When FeB (Pnma) is measured, the volume is 8.23 Å³/atom (300 K, diffraction). GGA-PBEsol gives iron boride (FeB) in Cmcm, No. 63 a V/N of 7.7 Å³ per atom.

GGA-PBEsol gives intermetallic La₄Pt₃Pb in Pmm2, No. 25 a V/N of 26.3 Å³ per atom.

SevenNet-l3i5 (machine-learned potential) gives Sc3Ta2NbC6 in C2/m a V/N of 11.9 Å³ per atom.

GGA-PBEsol predicts that Cu₃GeO₄ in Pmn2₁, No. 31 has a V/N of 11.4 Å³ per atom.

r2SCAN meta-GGA predicts that ordered Sr₃.₅Ca₀.₅NiS₆ in R32, No. 155 has a V/N of 23.4 Å³ per atom.

BEEF-vdW gives Sc₄CSe₂S in I-4m2, No. 119 a V/N of 18.3 Å³ per atom.

PET-OMat-S (machine-learned potential) predicts that YFeCrSi2 in I-4m2 has a V/N of 15.7 Å³ per atom.

GGA-PBEsol gives yttrium indium selenide (YInSe₃) in P2₁/m, No. 11 a V/N of 29.3 Å³ per atom.

GGA-PBEsol gives intermetallic Nb₆MoRu in I4/mmm, No. 139 a V/N of 16.6 Å³ per atom.

HSE06 hybrid DFT gives RbLiPdF6 in P312 a V/N of 16.6 Å³ per atom.

PET-MAD-S 1.6 (machine-learned potential) gives LaNiCuSi2 in I-4m2 a V/N of 16.5 Å³ per atom.

r²SCAN+rVV10 gives yttrium rhodium aluminum germanide (Y₂RhAl₄Ge₂) in I4/mmm, No. 139 a V/N of 18.9 Å³ per atom.

PET-MAD-S 1.6 (machine-learned potential) gives rubidium potassium bromide (RbK₂Br₃) in P-3m1, No. 164 a V/N of 37.9 Å³ per atom.

N12 predicts that CoTeO3 in Pnma (remark: not the ground state) has a V/N of 11.5 Å³ per atom.

MACE-MPA-0 (machine-learned potential) gives TaFeCoGa in F-43m a V/N of 13.0 Å³ per atom.

As measured, Pb2SO5 (C2/m) has a volume of 15.39 Å³/atom (diffraction). MACE-MPA-0 (machine-learned potential) predicts that Pb₂SO₅ in C2/m, No. 12 has a V/N of 16.8 Å³ per atom.

vdW-DF-C09 gives thallium tantalum chloride (Tl₂TaCl₆) in P-3m1, No. 164 a V/N of 25.4 Å³ per atom.

GGA-PBEsol gives TiSn7O16 in C2 a V/N of 11.7 Å³ per atom.

GGA-PBEsol gives calcium magnesium fluoride (CaMg₃F₈) in Pm-3m, No. 221 a V/N of 10.9 Å³ per atom.

GGA-PBEsol gives hafnium niobium molybdenum nitride (Hf₂Nb₃MoN₆) in Amm2, No. 38 a V/N of 10.6 Å³ per atom.

HSE06 hybrid DFT gives cesium magnesium potassium telluride (CsMgKTe₂) in C2/m, No. 12 a V/N of 44.0 Å³ per atom.

GGA-PBEsol gives Na4MoN2SO in P1 a V/N of 17.4 Å³ per atom.

In the lab, Tl2HgSnTe4 (I-42m) shows a volume of 31.54 Å³/atom (175 K, diffraction). HSE06 hybrid DFT predicts that thallium mercury tin telluride (Tl₂HgSnTe₄) in I-42m, No. 121 has a V/N of 33.8 Å³ per atom.

GGA-PBEsol gives In12Se3S in R-3m a V/N of 25.5 Å³ per atom.

r²SCAN+D3(BJ) predicts that YB in Cmcm has a V/N of 18.1 Å³ per atom.

PET-OMat-S (machine-learned potential) predicts that intermetallic La₂Pd₆Al in P-3m1, No. 164 has a V/N of 19.4 Å³ per atom.

r2SCAN meta-GGA predicts that ordered In₀.₅GaAl₀.₅NP in P1, No. 1 has a V/N of 16.3 Å³ per atom.

r2SCAN meta-GGA gives intermetallic MgZr₃ in Pmmn, No. 59 a V/N of 22.7 Å³ per atom.

r²SCAN+D3(BJ) predicts that Bi₃AsS₃ in P2₁/m, No. 11 has a V/N of 27.0 Å³ per atom.

r2SCAN meta-GGA gives intermetallic YCdAl in Cmcm, No. 63 a V/N of 22.9 Å³ per atom.

GGA-PBEsol predicts that LiBS₂ in I-42d, No. 122 has a V/N of 14.5 Å³ per atom.

SevenNet-l3i5 (machine-learned potential) gives Ba₂Mg₂AsPO in Cmcm, No. 63 a V/N of 24.1 Å³ per atom.